Sr2Pb3 (P4/mbm): calculated and measured properties

Lattice constant a
- calculated, PBE: 8.431 Å
- expt.: 8.367 Å

Volume
- calculated, MACE-MPA-0 (machine-learned potential): 35.71 Å³/atom
- calculated, PBE: 35.72 Å³/atom
- calculated, r²SCAN: 34.92 Å³/atom
- calculated, optB88-vdW: 36.39 Å³/atom
- expt.: 34.18 Å³/atom (293 K, diffraction)

Lattice constant c
- calculated, PBE: 5.025 Å
- expt.: 4.883 Å